Computed values

Tc3Pd (P63/mmc)
functional: r2SCAN
volume: 14 Å³ per atom

Mn3CoGe4 (R3)
functional: r2SCAN
volume: 14 Å³ per atom

Sr2NiCu (P63/mmc)
functional: r2SCAN+rVV10
volume: 29 Å³ per atom

KMgCl3 (Pnma)
functional: r2SCAN
volume: 24 Å³ per atom

calcium magnesium nitride (P-3m1)
functional: r2SCAN
volume: 13 Å³ per atom

CeNi(BO3)2 (R-3)
functional: r2SCAN+U
volume: 11 Å³ per atom

Zr4IrGa (P4/mcc)
functional: PBEsol
volume: 20 Å³ per atom

CuAsTe (Pnma)
functional: r2SCAN+rVV10
volume: 24 Å³ per atom

CrOs3 (P6_3/mmc)
functional: r2SCAN
volume: 14 Å³ per atom

LiMgSbO4 (Imma), no spin
functional: r2SCAN+rVV10
volume: 11 Å³ per atom

Mn5Ga2B2 (Cmce)
functional: r2SCAN
volume: 11 Å³ per atom

BaZrN2 (P4/nmm)
functional: r2SCAN
volume: 18 Å³ per atom

AgHgSbSe2 (P21/m)
functional: r2SCAN+rVV10
volume: 28 Å³ per atom

La3PN5 (I4/mcm)
functional: r2SCAN+rVV10
volume: 14 Å³ per atom

(HPOI3)(AsF6) (Pnma)
functional: r2SCAN+rVV10
volume: 20 Å³ per atom

WCo3 (P-6m2)
functional: r2SCAN
volume: 12 Å³ per atom
measured: WCo3 (P63/mmc): volume 11.69 Å³/atom (diffraction)

Cs2Cu(SO4)2·6H2O Tutton's salt
functional: r2SCAN+U+rVV10
volume: 11 Å³ per atom
measured: volume 11.78 Å³/atom (293 K, diffraction)

HgGa4P4Se (R3m)
functional: r2SCAN
volume: 22 Å³ per atom

GaAl(PO4)2 (P3121)
functional: r2SCAN
volume: 13 Å³ per atom

Mn3FeS6 (R-3)
functional: r2SCAN
volume: 18 Å³ per atom

Y3Al3V2O12 (Ia-3d)
functional: r2SCAN+U
volume: 11 Å³ per atom

TlIn3Bi4 (P-43m), spin-restricted
functional: r2SCAN+rVV10
volume: 33 Å³ per atom

nickel oxalate (P2_1/c)
functional: r2SCAN+U
volume: 10 Å³ per atom

Cu7Ga (Fm-3m)
functional: r2SCAN
volume: 12 Å³ per atom

BaGdSb (I4/mmm)
functional: r2SCAN
volume: 37 Å³ per atom

V6O11 (P-1)
functional: r2SCAN+U
volume: 10 Å³ per atom
measured: volume 10.00 Å³/atom (diffraction)

TiFeGe (P-62m)
functional: r2SCAN
volume: 14 Å³ per atom

RbCaPO4 (P2_1/m)
functional: r2SCAN
volume: 16 Å³ per atom

pyrochlore lanthanum hafnate
functional: HSE06
volume: 14 Å³ per atom

millerite (nickel(II) sulfide) (R3m)
functional: r2SCAN
volume: 14 Å³ per atom
measured: volume 13.96 Å³/atom (diffraction)

SbSiTe3 (R-3)
functional: r2SCAN+D4
volume: 33 Å³ per atom

hexagonal monocalcium aluminate
functional: r2SCAN
volume: 13 Å³ per atom
measured: CaAl2O4 (P21/c): volume 12.73 Å³/atom (diffraction)